Computed values

DFT-PBEsol run on AlGaScN₃ [P3m1, trigonal] (remark: without LO-TO splitting) finished: highest-frequency Γ mode without LO–TO splitting = 701 1/cm
LDA (VWN) run on SnCoV [F-43m, cubic], fixed NbCoSn cell finished: magnetization M = 0.00 μB per atom
DFT-r2SCAN run on niobium indium carbide MAX phase finished: atomic volume = 15.8 A^3/atom
DFT (LDA) run on zinc-blende ZnSe [F-43m, cubic] finished: calculated band gap = 1.25 eV; vs expt.: band gap 2.67 eV (300 K, direct)
WC run on LiBC (lithium borocarbide) [P6₃/mmc, hexagonal], uniaxial [1-100] strain of +1% finished: calculated direct band gap = 1.348 eV
DFT-PBEsol run on LaNi2Si2 [I4/mmm] finished: density of states within about 0.2 eV of the Fermi energy = 0.764 states/eV per atom, isotropically averaged Drude plasma energy = 4.581 eV, bare in-plane plasma frequency ω_p,ab = 4.236 eV, c-axis Drude plasma frequency = 5.204 eV, product of resistivity and electron mean free path, averaged over directions = 11.30 10⁻¹⁶ Ω m², bulk resistivity × MFP, basal plane = 12.13 10⁻¹⁶ Ω m²
PBEsol on HSE06 bands + spin-orbit coupling run on CdZnS2 [P-4m2], +1.2% biaxial strain in the (001) plane finished: isotropic average of the electron mobility at T = 300 K = 396.2 cm2/V·s, mean μ_e in the strained plane at 300 K = 399.8 cm2/V·s, 300 K electron mobility, perpendicular to the plane of strain = 389.1 cm2/V·s, p-type carrier mobility at 300 K (orientational average) = 36.89 cm2/V·s, mean in-plane hole mobility at 300 K (plane of strain) = 38.01 cm2/V·s, μ_h (300 K, perpendicular to the strained plane) = 34.64 cm2/V·s
GW (G₀W₀@PBE) run on cubic strontium fluoride [Fm-3m, cubic], -2.4% isotropic strain within the (001) plane finished: calculated direct band gap = 10.35 eV
DFT-PBEsol run on HfNbC [R3m] finished: min. optical phonon freq. at Γ (imag. as negative) = 159.4 1/cm
MACE-MPA-0 (machine-learned potential) run on germanium-I finished: atomic volume = 23.4 A^3/atom; vs expt.: volume 22.63 Å³/atom (diffraction)
DFT-PBEsol run on α-quartz silica finished: min. optical phonon freq. at Γ (imag. as negative) = 120.6 1/cm, average lattice thermal conductivity at 300 K = 5.539 W/m-K, lattice thermal conductivity perpendicular to the c axis at 300 K = 4.192 W/m-K, κ_L along the c axis at 300 K = 8.233 W/m-K, orientation-averaged phonon thermal conductivity at 300 K for isotopically pure material = 5.550 W/m-K; vs expt.: thermal conductivity 7.6 W/(m K) (low-quartz, 298 K, average over crystal directions), thermal conductivity 6.69 W/(m K) (quartz, single crystal, in the basal plane, 273 to 290 K), thermal conductivity 0.104 W/(cm K) (quartz, single crystal, along c, 300 K, recommended values, high purity)
MACE-MPA-0 (machine-learned potential) run on rock-salt lanthanum antimonide finished: K_0 = 50 GPa; vs expt.: bulk modulus 71.5 GPa (powder, high-pressure X-ray diffraction)